wurtzite cadmium selenide by PET-MAD, Reuss's bound at 300 K, on a structure that the potential relaxed and DFT didn't -> bulk modulus B_0 46 GPa; vs observed: bulk modulus 53 GPa
rutile manganese difluoride by revTPSS -> cell parameter a 4.899 angstrom, length of lattice vector c 3.306 angstrom; vs observed: a = 4.874 Å (tetragonal rutile type, quoted from earlier diffraction work)
Heusler Ru2MnSi (space group Fm-3m) by revPBE+D3 -> formation enthalpy -0.56 eV per atom
defect chalcopyrite zinc gallium selenide (space group I-4, tetragonal) by r²SCAN -> cell parameter a 5.565 angstrom; vs observed: a = 5.496, c = 10.99 Å (defect chalcopyrite, 298 K, structure assignment uncertain)